Simulation summary

crystal & space group & case & measured & method & remark & volume [Å³ per atom] \\
\hline
In4AlP4As & R3m & - & - & DFT-PBEsol & - & 25 \\
FeNbO3 & R-3c & - & - & DFT-PBEsol & - & 11 \\
C38H22 & P21/c & at 2 GPa & C38H22 (P21/c) at ambient pressure: volume 10.64 Å³/atom (173 K, diffraction) & HSE06+D3 & - & 9 \\
orthorhombic Sc5PTe4 & Immm & - & - & DFT-HSE06 & - & 24 \\
orthorhombic Cu2SnS2Se & Cmc21 & - & - & BEEF-vdW & - & 22 \\
keatite (silicon dioxide) & P43212 & - & volume 13.22 Å³/atom (293 K, diffraction) & CHGNet 0.3.0 (machine-learned potential) & - & 15 \\
monoclinic copper(II) oxide & - & - & volume 10.13 Å³/atom (diffraction) & DFT-PBEsol & doubtful: it relaxed to a cell whose proportions differ from the given one's by over 8% & 11 \\
C6H6IP & P21/m & - & - & PET-MAD-S 1.6+D3(BJ) (machine-learned potential) & - & 13 \\